| Formula | Symmetry | Case | Theory | Energy of formation [eV per atom] | measured |
|---|---|---|---|---|---|
| La4MgMo2O12 | P-1 | - | r2SCAN+U | -3.15 | - |
| Ti5TaC3 | C2/m | - | r2SCAN | -0.73 | - |
| Cd2SeTe3Zn2 | C2 | - | HSE06+D3 | -0.56 | - |
| Cu2LiSe4Ta | P-42m | - | r2SCAN | -0.79 | - |
| C2CdF6O6S2 | R-3 | - | HSE06+D3 | -1.52 | - |
| BLaMgNi3 | P6/mmm | - | r2SCAN+rVV10 | -0.34 | - |
| sulvanite-type copper tantalum selenide | - | - | r2SCAN | -0.60 | - |
| AlPt3 | Pm-3m | nonmagnetic calculation | r2SCAN | -0.72 | AlPt3 (P4/mbm): formation enthalpy -280 kJ/mol (quoted from the de Boer 1988 and Pretorius 1991 compilations) |
| GdCrO3 | Pnma | - | r2SCAN+U+rVV10 | -3.19 | - |
| AsSe3Tl | R3m | - | r2SCAN+rVV10 | -0.12 | - |
| CaPd2Sc | P4/mmm | - | r2SCAN | -0.81 | - |
| Ir2Mo | Cmcm | - | r2SCAN | -0.32 | - |
| AgCuHgGeS4 | I-4 | - | r2SCAN | -0.34 | - |
| MgSb2Sn | I-42d | - | HSE06 | -0.21 | - |
| AlLa2Zn5 | Amm2 | - | r2SCAN+rVV10 | -0.39 | - |
| Ca8MoO32Sr23 | P4/mmm | - | r2SCAN | -2.91 | - |